| Formula | Space group | Case | Functional | Remark | Result | experimental value |
|---|---|---|---|---|---|---|
| Ru3Co2Ni | P-3m1 | on the lattice of Fe3Co2Ni | vdW-DF-cx | - | density of states N(E) averaged over approximately E_F ± 0.2 eV 1.310 states/eV per atom; spin polarization near E_F -1.14 %; highest spin magnetic moment among all atomic sites 0.836 Bohr magnetons | - |
| Sr2FeNiO6 | P4/mmm | +3.38% shear strain between [001] and [100] | rSCAN | doubtful | magnetization M 0.4 Bohr magnetons per atom | unstrained SrFe0.5Ni0.5O3 (alloy, Pm-3m): saturation moment per atom = 0.36 μB (5 K, SQUID magnetometry) |
| La4TiCAs4 | P-6m2, #187 | - | optB86b-vdW | doubtful: it includes the strain energy of another functional's geometry | E_form -0.7 eV atom⁻¹ | - |
| Li2AgH3 | C2/m | - | BLYP | - | calculated band gap 1.3 eV | - |
| MoSnTe4 | P2/m, #10 | - | rSCAN | - | density of states N(E) averaged over approximately E_F ± 0.2 eV 0.597 states/eV per atom | - |
| ordered In0.5Al0.5As0.5Sb0.5 | R3m, #160 | - | GGA-PBE | - | ρ 4.709 g/cm3; average nearest-neighbor distance ⟨d_NN⟩ 2.585 Å; lattice parameter along the a axis 4.394 Å; unit-cell parameter c 21.41 Å; ⟨d⟩ from the Al site to its 4 NNs 2.639 Å | - |
| Al2AsSb | R3m | +0.8% biaxial strain in the (0001) plane | PBE+D3 | - | calculated band gap 0.3 eV | - |
| AgV2TiF11 | C2/m, #12 | - | PBE+U | - | E_form -3.0 eV atom⁻¹ | - |
| WMoS4 | - | sheet, +0.75% uniaxial strain in its plane, at right angles to a shortest lattice vector | GGA-PBEsol | - | lattice parameter along the a axis 3.139 Å; unit cell dimension b 5.487 Å; average nearest-neighbor distance ⟨d_NN⟩ 2.395 Å; z_max − z_min of the atomic positions 3.119 Å; shortest bond length from W to its first coordination sphere 2.397 Å; longest W–neighbour distance in the first coordination sphere 2.397 Å | - |
| TaNbN | Cm | +1.6% biaxial strain in the (001) plane | GGA-PBEsol | - | longest Ta–neighbour distance in the first coordination sphere 2.159 Å; out-of-plane strain normal to (001) -1.380 % | - |
| YInN2 | P4/mmm, #123 | -1% uniaxial strain along [110] | GGA-PBE | doubtful | density of states N(E) averaged over approximately E_F ± 0.2 eV 0.029 states/eV per atom | - |
| YSc3InN5 | Cm, #8 | - | PET-OMAD-S (machine-learned potential) | - | atomic volume 12 A^3/atom | - |